formula & space group & theory & result & measured \\
\hline
K$_{4}$SrSi$_{3}$O$_{9}$ & Ama2, #40 & DFT-r2SCAN & n (E ∥ a) 1.592; n$_{b}$ 1.589; refractive index for polarisation parallel to the c-axis 1.590 & - \\
Ba$_{2}$BiInSe$_{5}$ & Cmc2$_{1}$, #36 & DFT-r2SCAN & n (E ∥ a) 2.878; n$_{b}$ 2.621; refractive index for polarisation parallel to the c-axis 2.624 & - \\
WMo$_{2}$Se$_{2}$S$_{4}$ & P3m1, #156 & r2SCAN and r2SCAN+rVV10 & n$_{o}$ 3.789; refractive index for polarisation parallel to the c-axis 2.304 & - \\
defect chalcopyrite CdGa2Te4 & I-4 & DFT-r2SCAN & n$_{o}$ 2.940; refractive index for polarisation parallel to the c-axis 2.966 & refractive index 3 (spectroscopic ellipsometry) \\
Sn$_{6}$SiO$_{8}$ & P6$_{3}$mc, #186 & DFT-r2SCAN & n$_{o}$ 2.276; refractive index for polarisation parallel to the c-axis 2.243 & - \\
HgCd$_{2}$S$_{3}$ & Cmc2$_{1}$, #36 & DFT-r2SCAN & n (E ∥ a) 2.506; n$_{b}$ 2.511; refractive index for polarisation parallel to the c-axis 2.528 & - \\
Y$_{6}$MgSi$_{2}$S$_{14}$ & P3, #143 & DFT-r2SCAN & n$_{o}$ 2.524; refractive index for polarisation parallel to the c-axis 2.538 & - \\
Ca$_{4}$MgAl$_{2}$Si$_{3}$O$_{14}$ & P1, #1 & DFT-r2SCAN & refractive index for light polarized at θ = 63° from z and φ = −97° from x 1.666; refractive index for light polarized at θ = 59° from z and φ = 11° from x 1.670; refractive index for light polarized at θ = 43° from z and φ = 141° from x 1.673 & - \\
MgHgSi$_{2}$P$_{4}$ & I-4, #82 & DFT-r2SCAN & n$_{o}$ 3.148; refractive index for polarisation parallel to the c-axis 3.072 & - \\
15R-ZnS & - & DFT-r2SCAN & n$_{o}$ 2.317; refractive index for polarisation parallel to the c-axis 2.336 & ZnS (phase not stated): refractive index 2.356 (at 589 nm, in the basal plane); ZnS (wurtzite, P63mc): refractive index 2.35 (single crystal, at 671 nm, along c, artificial crystals, microscope) \\
MgIn$_{2}$GeO$_{6}$ & R3, #146 & DFT-r2SCAN & n$_{o}$ 2.010; refractive index for polarisation parallel to the c-axis 1.955 & - \\
NaSr$_{3}$Be$_{3}$(BO$_{3}$)$_{3}$F$_{4}$ & R3m, #160 & DFT-r2SCAN & n$_{o}$ 1.595; refractive index for polarisation parallel to the c-axis 1.540 & - \\
BiScSe$_{3}$ & R3m, #160 & r2SCAN and r2SCAN+rVV10 & n$_{o}$ 3.418; refractive index for polarisation parallel to the c-axis 2.854 & - \\
Cd$_{4}$OS$_{3}$ & Pmn2$_{1}$, #31 & DFT-r2SCAN & n (E ∥ a) 2.349; n$_{b}$ 2.359; refractive index for polarisation parallel to the c-axis 2.381 & - \\
GeTe$_{2}$ & I-42d, #122 & r2SCAN and r2SCAN+rVV10 & n$_{o}$ 3.255; refractive index for polarisation parallel to the c-axis 3.390 & - \\
KNiIO6 & P312 & DFT-r2SCAN & n$_{o}$ 2.301; refractive index for polarisation parallel to the c-axis 1.580 & - \\
GaSbO$_{4}$ & I4$_{1}$md, #109 & DFT-r2SCAN & n$_{o}$ 1.995; refractive index for polarisation parallel to the c-axis 2.069 & - \\
SrCaLaSbO$_{6}$ & Pc, #7 & DFT-r2SCAN & refractive index for light polarized at θ = 13° from z and φ = 0° from x 1.938; n$_{b}$ 1.955; refractive index for light polarized at θ = 77° from z and φ = 180° from x 1.964 & - \\
MgHgSe$_{2}$ & Pmn2$_{1}$, #31 & DFT-r2SCAN & n (E ∥ a) 2.660; n$_{b}$ 2.539; refractive index for polarisation parallel to the c-axis 2.559 & - \\
ZnSe & R3m, #160 & DFT-r2SCAN & n$_{o}$ 2.508; refractive index for polarisation parallel to the c-axis 2.525 & ZnSe (F-43m): refractive index 2.4 (at 2500 nm), refractive index 2.42 (infrared) \\
AgMg$_{2}$InTe$_{4}$ & I-42m, #121 & r2SCAN and r2SCAN+rVV10 & n$_{o}$ 2.595; refractive index for polarisation parallel to the c-axis 2.558 & - \\
LaTiO2N & I212121 & DFT-r2SCAN & n (E ∥ a) 2.704; n$_{b}$ 3.028; refractive index for polarisation parallel to the c-axis 2.579 & - \\
Mg3BeAl8O16 & P63mc & DFT-r2SCAN & n$_{o}$ 1.709; refractive index for polarisation parallel to the c-axis 1.704 & refractive index 1.723 (taaffeite, single crystal, at 589 nm, in the basal plane), refractive index 1.7182 (taaffeite, single crystal, at 589 nm, along c, natural gemstone 1) \\
CaZnSiO4·H2O & Cc & DFT-r2SCAN & refractive index for light polarized at θ = 86° from z and φ = 0° from x 1.687; refractive index for light polarized at θ = 4° from z and φ = 180° from x 1.691; n$_{b}$ 1.692 & refractive index 1.667 (clinohedrite, at 589 nm, single value for biaxial crystal) \\